Simulation summary

Compound  Space group  experiment  Method  Result
Pb2MnO4 (lead manganese oxide)  P-421c  a = 12.773, c = 5.142 Å (diffraction)  optB86b-vdW  lattice parameter a 12.821 Å; c-axis lattice parameter 5.153 Å
AlB2-type chromium diboride  -  volume = 7.82 Å³/atom (diffraction)  r2SCAN0  cell volume per atom 8 A^3/atom
Li2EuGeS4  I-42m  -  vdW-DF2  E_form -1.4 eV per atom
Li2MoO3(TeO3)  P21/c  -  PBE+D3  lattice parameter a 5.358 Å; unit cell dimension b 13.089 Å; c-axis lattice parameter 8.411 Å; β angle 124.91 °